Calculated properties

ScTeBr [P21/m] | r2SCAN+D4 | mean electron effective mass 0.89 m_e
CsCuF4 [I4/mcm] | HSE06 | theoretical least direct gap 4.11 eV
NaTlS [P4/nmm] | HSE06, of the electrons alone, at long wavelengths | refractive index 2.525 | birefringence 0.149
Cr2UO6 [P-31m] | r²SCAN | density 7.29 g/cm³ | energy above competing phases -24 meV/atom | cohesive energy 6.09 eV/atom; vs experiment: Cr2UO6 (phase not stated): density 7.31 g/cm³ (calculated from X-ray cell, powder X-ray diffraction)
HgIn2S2 [P-6m2] | r2SCAN+rVV10 | formation energy -0.50 eV/atom
gallium germanium telluride [R-3m] | r2SCAN+rVV10 | density-of-states mass of the electrons 0.54 mₑ | electron mass in the lightest direction 0.20 mₑ | electron mass in the heaviest direction 0.24 mₑ | electrons' distance to the next band at their edge 0.63 eV | density-of-states mass of the holes 0.36 mₑ | hole mass in the lightest direction 0.09 mₑ
CaMgCd [Amm2] | r²SCAN | net magnetic moment 0.00 μB/atom
LiNbO3-type magnesium metasilicate | r²SCAN | volume 8.4 Å³/atom; vs experiment: MgSiO3 (Pbca): volume 10.41 Å³/atom (diffraction)